DFT results

crystal; space group; system; method; remark; result; measured
InAl₃Sb₄; R3m, No. 160; -; DFT-PBE; -; atomic volume 31.6 A^3/atom; -
Zr₂GeSiO₈; Cmm2, No. 35; -; DFT-PBEsol; -; atomic volume 10.6 A^3/atom; -
AgCo₃; Pmmm, No. 47; using the FeCo₃ cell parameters; DFT-PBEsol; -; "electronic DOS in a window of about ±0.2 eV centered on the Fermi energy 0.974 states/eV per atom; mean Fermi velocity ⟨v_F⟩ 3.062 10⁵ m/s; spin polarization ratio near the Fermi energy -70.36 %; maximum local spin moment 1.550 Bohr magnetons; orientationally averaged unscreened plasma frequency 6.371 eV; orientation-averaged ρλ product 6.455 10⁻¹⁶ Ω m²"; -
V₆FePt; Pm3̄, No. 200; -; DFT-PBE; -; atomic volume 13.3 A^3/atom; -
MoVSe₄; Pc, No. 7; -; DFT (LDA); -; net magnetization 0.17 μ_B/atom; -
zinc-blende GaSb; F-43m; on the lattice of AlSb; DFT-PBE; -; bulk modulus 43 GPa; unstrained GaSb (F-43m): bulk modulus = 57 GPa
ZnGaPS; R3m, No. 160; (0001)-plane biaxial strain: -1.5%, cell clamped out of plane; SevenNet-l3i5 (machine-learned potential); -; "energy difference ΔE with respect to the unstrained lattice 4.783 meV per atom; average in-plane normal stress (+ tensile, − compressive) -2.564 GPa"; -
GaVC₂; P3m1, No. 156; -; DFT-PBE; doubtful: the average over energy may be far from the value at the Fermi level itself, and can even change the other way; electronic DOS in a window of about ±0.4 eV centered on the Fermi energy 0.355 states/eV per atom; -